InGa₂Al₃N₆ (Cm) | PBE | mean atomic volume: 12 A^3/atom
In₃Se₂S, sheet, +1% in-plane biaxial strain | rSCAN (remark: doubtful) | electron affinity χ: 4.6 eV
Al2Se2ClBr (Pmm2), +1.2% biaxial strain in the (001) plane | GW (G0W0@PBE) | calculated band gap Eg: 2.6 eV
ordered Ge₀.₅Si₀.₅O₂ (Cmmm), +1.2% uniaxial deformation along [001] | PBEsol | strain energy per atom: 1.838 meV/atom | uniaxial stress (tension positive): 5.788 GPa
rutile TiO2 (P42/mnm), +1% uniaxial strain along [100] | PBEsol | mean atomic volume: 10 A^3/atom [experiment: unstrained TiO2 (P42/mnm): volume 10.39 Å³/atom (300 K, diffraction)]
FeGa₂Te₄ (P4̄2m) | LDA | electronic density of states near the Fermi level (within about 0.4 eV): 0.507 states/eV per atom | largest local spin magnetic moment μ_spin: 2.861 μ_B
Cd4S3Se (Amm2), -1.5% uniaxial strain along [010] | HSE06 | calculated band gap Eg: 1.8 eV
PtTi₃GeSi₃ (Pm) | PET-OMat-S (machine-learned potential) | heat of formation: -0.5 eV/atom
gallium arsenide, +4.5% shear, axes [110] and [001] | PBE+D3 | calculated band gap Eg: 0.1 eV [experiment: unstrained GaAs (sphalerite, F-43m): band gap 1.43 eV (at Γ)]
scandium niobate (Cmmm), +1.2% shear, axes [100] and [001] | PET-OMat-S (machine-learned potential) | strain energy per atom: 0.661 meV/atom | shear stress: 1.422 GPa
C15 NaPt₂ (Fd3̄m) | r2SCAN | mean atomic volume: 18 A^3/atom [experiment: volume 17.45 Å³/atom (diffraction)]
PbZnSeTe (R3m) | LDA (remark: doubtful) | hole effective mass mh* harmonically averaged over directions: 0.454 m_e